compound	symmetry	system	method	remark	calculated band gap [eV]	experimental value
BeMgGe$_2$P$_4$	I-4	(110) biaxial strain, ε = -1%	HSE06	-	1.84	-
ZnSiN$_2$	R-3m	+1.5% axial strain in the [0001] direction	optB88-vdW	-	2.44	-
HgMg$_3$Se$_4$	Cmmm	-	r2SCAN	doubtful: the gap is so narrow that the bands may be crossed or inverted	0.09	-
YAgSn2S4	P2/m	+1% uniaxial strain along [001]	DD-r2SCANH	-	1.28	-
Sr3CaAu	Pm-3m	-	vdW-DF-cx	-	0.00	-
CoC$_2$N$_2$S$_2$	C2/m	-	rVV10	-	0.00	band gap 3.2 eV (powder, diffuse reflectance)
Ca$_2$Ba$_2$SiGeO$_8$	Pm	-	HSE06	-	5.78	-
Cs$_2$TeI$_4$	I4/mmm	-	HISS	-	2.80	-
Cu$_3$AuNi$_2$	P4/mmm	-	HSE06	-	0.00	-
Nb$_6$TeSe	Pm-3	-	HSE06	-	0.00	-
Hf$_2$Sc$_2$O$_7$	C2/m	-	DSH	-	7.43	-
InNi$_2$La	R-3m	-	r2SCAN	-	0.00	-